Calculated properties

GFN1-xTB (tight binding) run on monoclinic Ti2VCN2 in C2/m, biaxial ε_∥ = -0.5%, (100) plane finished: V/N = 8.6 Å³/atom
PBEsol run on orthorhombic YSc2In2N5 in Immm, biaxial ε_∥ = -1%, (100) plane finished: lattice constant a = 3.306 Å, b = 4.627 Å, c = 15.99 Å, crystal density = 6.498 g/cm3, average nearest-neighbor distance ⟨d_NN⟩ = 2.270 Å, shortest bond length from N to its first coordination sphere = 2.236 Å
PBE run on tetragonal ordered Ba0.5Sr0.5HfO3 in P4/mmm, pressurized to 3 GPa finished: V/N = 14.3 Å³/atom
PBE run on rhombohedral ZnSiO3 (zinc metasilicate) in R32, ε = +3.6% along [0001], all other strain components zero finished: m_e* = 0.29 mₑ
PBE run on tetragonal HfTi2N3 in I4/mmm, biaxial ε_∥ = +1.5%, (001) plane finished: strain along the (001) plane normal = -0.624 %
r2SCAN run on rock salt silicon carbide in Fm-3m finished: density of states within about 0.2 eV of the Fermi energy = 0.099 states/eV per atom, Hill-averaged shear modulus G_H = 246.0 GPa, Hill-averaged Young's modulus = 562.6 GPa, elastic stiffness coefficient c11 = 433.8 GPa, elastic stiffness coefficient c12 = 177.5 GPa, elastic stiffness coefficient c44 = 380.1 GPa [experiment: SiC (hexagonal (α)): shear modulus 192 GPa (ceramic, 293 K, high purity, hot-pressed powder); SiC (α (hexagonal), P63mc): Young's modulus 440 GPa]
LDA run on orthorhombic NbBi2O6 in Pbca, pressurized to 10 GPa finished: density of states within about 0.4 eV of the Fermi energy = 0.381 states/eV per atom
PW91 run on Ga2AlAs3 in Cm (remark: doubtful: it includes the strain energy of another functional's geometry) finished: relative energy taking the Cm atomic ordering with 50% unlike-species pairs as zero = -0.915 meV/atom
PBE run on rhombohedral Sn2GePb2 in R3m finished: density of states within about 0.2 eV of the Fermi energy = 0.211 states/eV per atom
PBEsol run on tetragonal Fe3Ni2 in I4/mmm (remark: doubtful) finished: density of states within about 0.2 eV of the Fermi energy = 1.468 states/eV per atom, spin polarisation in the vicinity of the Fermi level = -74.67 %
r2SCAN run on rhombohedral YAlO3 (yttrium orthoaluminate) in R-3c (remark: doubtful: it includes the strain energy of another functional's geometry) finished: formation energy per atom = -3.68 eV per atom [experiment: YAlO3 (perovskite, Pnma): formation enthalpy -1813.4 kJ/mol (298 K)]
rSCAN run on tetragonal Ti4CN in I-4m2 finished: V/N = 12.9 Å³/atom
PBEsol run on CaCuOS in Pmmm finished: formation energy per atom = -1.24 eV per atom
PBE+D3(BJ) run on hexagonal GaBNAs in P-6m2, ε = +2% along [11-20], all other strain components zero finished: average nearest-neighbor distance ⟨d_NN⟩ = 1.914 Å, shortest bond length from B to its first coordination sphere = 1.913 Å, longest B–neighbour distance in the first coordination sphere = 1.925 Å
Tersoff (force field) run on Ge3Si in P63mc, +3% shear strain between [0001] and [1-100] finished: strain energy = 3.221 meV/atom, τ = 1.561 GPa
rev-vdW-DF2 run on hexagonal WSTe in P-6m2 finished: V/N = 21.4 Å³/atom
PBEsol run on CrB-type CuZr finished: density of states within about 0.2 eV of the Fermi energy = 0.919 states/eV per atom, Fermi-surface average of v_F = 2.435 10⁵ m/s, E − E(Cm) = 5.67 meV/atom
PBE run on hexagonal MnNbSe4 in P-6m2 finished: magnetic moment per atom = 0.47 μB per atom
AM05 run on trigonal Ge2SbGaTe5 in P3m1, ε_[0001] = -1.2%, uniaxial finished: density of states within about 0.2 eV of the Fermi energy = 0.256 states/eV per atom
r2SCAN run on NiSi in Pmmn, at 12 GPa finished: V/N = 10.7 Å³/atom [experiment: NiSi (Pnma) at ambient pressure: volume 12.09 Å³/atom (diffraction)]
HSE06 run on monoclinic InCrBr3 in P21/c finished: computed band gap = 2.33 eV
PET-OMat-S (machine-learned potential) run on trigonal YAl3Ga2N6 in P3m1, biaxial ε_∥ = -2.4%, (0001) plane finished: frequency of the lowest Γ-point optical mode (negative values denote imaginary frequencies) = 82.30 cm⁻¹
PET-OMat-S (machine-learned potential) run on TiMoCoPt in F-43m (remark: not the ground state) finished: Hill-averaged shear modulus G_H = 55.50 GPa, Hill-averaged Young's modulus = 152.1 GPa, elastic stiffness coefficient c11 = 234.5 GPa, elastic stiffness coefficient c12 = 175.9 GPa, elastic stiffness coefficient c44 = 84.94 GPa, ν_VRH = 0.370
PET-MAD-S 1.6+D3(BJ) (machine-learned potential) run on rhombohedral LiBiNF in R3m (remark: without LO-TO splitting) finished: ω_max(Γ) = 525 cm⁻¹